Relaxed structures from a DFT study of Sc on Zr's site in ZrO2 (P42/nmc)

They can include metastable forms and reference structures, such as a clean host or a free molecule. Learned potentials proposed many of the starting structures, and made any amorphous part.

A periodic cell (O40ScZr19, charge +1), relaxed in r2SCAN with forces of up to 0.61 eV/Å left:
60
Lattice="3.6008 7.2017 -5.2272 3.6008 7.2017 5.2272 7.2017 -3.6008 -5.2272" pbc="T T T"
O 9.874 2.624 -8.087
O 8.097 4.505 -7.625
Zr 6.276 4.544 -6.553
Zr 9.821 4.574 -6.478
O 6.312 2.702 -5.57
O 9.855 2.744 -5.521
O 6.087 6.391 -5.482
O 9.923 6.379 -5.479
O 13.752 9.962 -5.503
O 8.095 1.027 -5.058
O 4.511 4.365 -5.055
O 8.05 8.138 -5.054
O 8.054 4.618 -5.035
O 11.811 8.134 -5.019
Zr 4.509 2.567 -3.998
Zr 8.084 2.818 -3.975
Zr 11.724 6.303 -3.951
Zr 8.125 -0.606 -3.884
Zr 4.488 6.004 -3.878
Zr 8.061 6.402 -3.902
Zr 8.102 9.901 -3.919
Zr 11.71 9.895 -3.93
O 4.532 8.099 -3.749
O 2.728 2.646 -2.906
O 6.292 2.688 -2.941
O 9.88 2.747 -2.926
O 9.866 6.262 -2.901
O 9.909 9.913 -2.92
O 6.339 10.055 -2.877
O 6.315 -0.899 -2.844
O 6.303 6.214 -2.849
O 4.551 0.9 -2.439
O 8.112 0.95 -2.396
O 4.474 4.455 -2.389
O 8.055 4.469 -2.416
O 11.682 8.03 -2.419
O 8.116 8.106 -2.432
O 8.133 11.784 -2.401
O 4.538 8.088 -2.255
Zr 2.792 0.916 -1.415
Zr 9.822 4.465 -1.418
Zr 6.319 0.939 -1.343
Zr 2.643 4.515 -1.311
Zr 6.274 4.522 -1.326
Zr 9.917 8.049 -1.341
Zr 6.352 11.644 -1.305
Sc 6.437 8.03 -1.245
O 2.454 2.627 -0.279
O 6.305 2.709 -0.286
O 10.139 6.198 -0.273
O 6.326 9.839 -0.261
O 6.28 6.24 -0.21
O 4.384 4.47 0.215
O 8.164 4.467 0.192
O 8.214 7.979 0.184
O 4.42 8.101 0.271
Zr 8.132 6.215 1.303
Zr 4.504 6.292 1.285
O 6.345 6.328 2.345
O 4.51 8.095 2.978
